Calculated properties

| compound | symmetry | functional | remark | result | expt. |
|---|---|---|---|---|---|
| monoclinic C18H10S2 | P21/c | r2SCAN+D3(BJ) | - | volume per atom 10.3 A^3/atom | volume = 10.55 Å³/atom (120 K, diffraction) |
| NbSn3S5Se3 | Cm | LAK | - | average DOS within approximately ±0.4 eV of the Fermi level 0.309 states/eV per atom | - |
| orthorhombic La3CeCu2O8 | Amm2 | HSE06 hybrid DFT | - | theoretical energy gap 0.00 eV | - |
| AgAuAl2O4 | P-6m2 | HSE06 hybrid DFT | doubtful: it includes the strain energy of another functional's geometry | E_form -2.02 eV/atom | - |
| orthorhombic CoGeO3 | Cmcm | GGA-PBEsol | not the ground state | average DOS within approximately ±0.2 eV of the Fermi level 0.324 states/eV per atom; degree of spin polarisation around E_F -99.99 %; highest spin magnetic moment among all atomic sites 2.543 μ_B | CoGeO3 (C2/c): ordered moment = 2.86 μB (single crystal, for Co, 3 K, single-crystal neutron diffraction) |
| orthorhombic Ta3VIr2 | Fmm2 | HISS | - | theoretical energy gap 0.00 eV | - |
| trigonal CuAuNiSn2 | P3m1 | SG4 | - | average DOS within approximately ±0.2 eV of the Fermi level 0.329 states/eV per atom | - |
| orthorhombic PbHfS3 | Pnma | HSE06 hybrid DFT | - | D_calc 7.007 g/cm^3; average nearest-neighbor distance 2.595 Å; lattice parameter a 7.021 Å; unit-cell edge length b 9.686 Å; length of lattice vector c 6.717 Å; minimum distance from Pb to any other atom 2.869 Å | density = 6.84 g/cm³ (orthorhombic, X-ray density), a = 8.988, b = 3.739, c = 13.924 Å (diffraction, on the paper's own axes) |